EuZnAl3 [F222, orthorhombic] / PET-OMat-S (machine-learned potential) / incompressibility: 59 GPa
tetragonal perovskite SnTiO3 [P4mm] / r2SCAN+rVV10 / incompressibility: 85 GPa [experimental value: SnTiO3 (R-3): bulk modulus = 23 GPa (synchrotron powder diffraction in a diamond anvil cell to 19 GPa)]
Sc2RhPd [P4/mmm] / MACE-MPA-0 (machine-learned potential) / incompressibility: 117 GPa
InGa5NP4As [R3, rhombohedral] / PET-OMAD-S (machine-learned potential) / incompressibility: 82 GPa
Hf3Ti2NbCoSb2 [Amm2, orthorhombic] / PBEsol / incompressibility: 141 GPa
aluminum arsenate [Cmmm, orthorhombic] / PBEsol / incompressibility: 221 GPa [experimental value: AlAsO4 (low-quartz type, P3121): bulk modulus = 36 GPa (single crystal, single-crystal X-ray diffraction in diamond-anvil cell)]
MgTiIrGa [F-43m, cubic] / PBEsol / incompressibility: 161 GPa
Li9Si2Ge [Immm, orthorhombic] / MACE-MPA-0 (machine-learned potential) / incompressibility: 31 GPa
Cd4MgS3Se2 [Cm] / SevenNet-0 (machine-learned potential) / incompressibility: 47 GPa
perovskite YGaO3 [Pnma] / MACE-MPA-0+D3(BJ) (machine-learned potential) / incompressibility: 188 GPa
Ti4C2PSe [P-6m2, hexagonal] / PBEsol / incompressibility: 189 GPa
ScPtAg [P4/nmm, tetragonal] / PET-MAD-S 1.6 (machine-learned potential) / incompressibility: 97 GPa